Computed values

Compound; Space group; System; Method; Remark; Result; lab value
Zr₂CrHf₂Mn; Cmcm; -; DFT (r2SCAN); -; calculated band gap 0.00 eV; -
W₆AgSe₈; R3̄; in the Cr₆AgSe₈ lattice; DFT (PBEsol); -; "elastic constant C33 393.0 GPa; elastic constant C44 48.25 GPa; Poisson's ratio (Hill average) 0.384; longitudinal speed of sound in a polycrystal 4.482 km/s; transverse speed of sound in a polycrystal 1.943 km/s; elastic Debye temperature 252.9 K"; -
WMoSeTe₃; P3m1; -; hybrid DFT (HSE06); -; calculated band gap 0.73 eV; -
Zr₃Bi₂Sb; Cmcm; -; DFT (PBEsol); -; density of states within about 0.4 eV of the Fermi level 0.612 states/eV per atom; -
Rh2Pd7; Fmmm; -; SevenNet-l3i5 (machine-learned potential); -; lowest optical phonon at the zone centre (negative if imaginary) 96.80 cm⁻¹; -
KCu₄S₃; P4/mmm; under biaxial strain of +1% in the (001) plane; hybrid DFT (HSE06); -; volume 17.8 Å³/atom; -
Ba₂Ti₁₃O₂₂; Cmce; -; r²SCAN+rVV10; -; volume 11.0 Å³/atom; volume 11.20 Å³/atom (diffraction)
Sr₄MgZnSb₄; Cm; under biaxial strain of +1.5% in the (001) plane, other dimensions fixed; DFT (PBEsol); -; "hole mass (harmonic mean over directions) 0.413 m_e; energy relative to the unstrained cell 4.051 meV/atom; mean in-plane stress, positive in tension 1.357 GPa"; -
TiPd₂Au₄; C2/m; -; PET-MAD-S 1.6 (machine-learned potential); -; energy of formation -0.35 eV/atom; -
K3RhO4; I4/mmm; -; DFT (r2SCAN); -; energy of formation -1.26 eV/atom; -
zinc-blende cadmium monoxide; -; -; hybrid DFT (HSE06); -; volume 16.5 Å³/atom; CdO (Fm-3m): volume 12.94 Å³/atom (diffraction)
Sc2CuC2; C2/m; -; DFT (r2SCAN); -; "refractive index at 193 nm 1.572; extinction coefficient at 193 nm 1.636"; -
phosphorus(III) fluoride; Ama2; under biaxial strain of +1.5% in the (100) plane; TASK; -; calculated smallest direct gap 7.514 eV; -
ReFeCoGe; F4̄3m; -; DFT (r2SCAN); -; "density of states within about 0.2 eV of the Fermi level 0.406 states/eV per atom; mean Fermi velocity 3.322 10⁵ m/s; spin polarisation near the Fermi level 83.61 %; shear modulus (Hill average) 57.34 GPa; Young's modulus (Hill average) 159.7 GPa; elastic constant C11 273.4 GPa"; -
silver gallium ditelluride; I4̄2d; -; GLLB-SC; -; mean electron mass 0.06 m_e; -
ZrTiMo₂Si₂; Pmn2₁; in the HfZrMo₂Si₂ lattice; vdW-DF-cx; -; density of states within about 0.4 eV of the Fermi level 0.543 states/eV per atom; -
FeCo4Pd2Pt3; Pmm2; at 5 GPa; EAM (force field); -; volume 12.7 Å³/atom; -
Zr₆IrSb₂; P6̄2m; under biaxial strain of +2.4% in the (0001) plane; DFT (PBEsol); -; "density of states within about 0.2 eV of the Fermi level 0.697 states/eV per atom; energy relative to the unstrained cell 17.07 meV/atom; mean in-plane stress, positive in tension 5.405 GPa"; -
MnFeCo3Ni2Pd; C2/m; -; DFT (r2SCAN); -; calculated band gap 0.00 eV; -
La₄Pd₃Rh; P1̄; -; HISS; -; calculated band gap 0.00 eV; -
Cu3Au-type PdCu₃; -; -3% strain applied along the [111] axis; hybrid DFT (HSE06); -; volume 12.6 Å³/atom; unstrained PdCu3 (Pm-3m): volume 12.56 Å³/atom (diffraction)
YRu₂Cu₃; P6/mmm; -; hybrid DFT (HSE06); -; "density of states within about 0.2 eV of the Fermi level 0.678 states/eV per atom; shear modulus (Hill average) 47.65 GPa; Young's modulus (Hill average) 129.2 GPa; elastic constant C11 199.7 GPa; elastic constant C12 147.3 GPa; elastic constant C13 93.79 GPa"; -
ScHfRuIn; P4mm; -; hybrid DFT (HSE06); -; volume 19.0 Å³/atom; -
Sc₆FeSe₂; P6̄2m; -; SevenNet-0 (machine-learned potential); -; lowest optical phonon at the zone centre (negative if imaginary) 66.08 cm⁻¹; -
PtF2; P42/mnm; on the lattice of NiF2; mTASK; doubtful: a missing or small moment may come from starting with too little spin, or none; density of states within about 0.2 eV of the Fermi level 0.529 states/eV per atom; -
HfMoSnS₆; Cm; -; rev-vdW-DF2; -; energy of formation -0.92 eV/atom; -
Au₂SnSb; P6̄m2; -; vdW-DF2; -; lowest optical phonon at the zone centre (negative if imaginary) 41.55 cm⁻¹; -
Si₄AsN₃O₂; Cc; P1 atomic arrangement with 31% mixed pairs; MACE-MPA-0 (machine-learned potential); -; energy of formation -1.31 eV/atom; -
Ag₂MgSiSeTe₃; Cm; -; DFT (PBEsol); -; "transverse speed of sound in a polycrystal 1.634 km/s; elastic Debye temperature 178.7 K"; -
CsKCa₂Bi₂; P4mm; -; DFT (PBEsol); -; bulk modulus 17 GPa; -
Hf₂TiPd₄P₄; Pm; -1.5% strain applied along the [001] axis; PET-OMat-S (machine-learned potential); -; "energy relative to the unstrained cell 2.091 meV/atom; uniaxial stress, positive in tension -2.596 GPa"; -
Y5S6; C2/m; +2.25% shear strain between [010] and [001]; AM05; -; density of states within about 0.4 eV of the Fermi level 0.356 states/eV per atom; -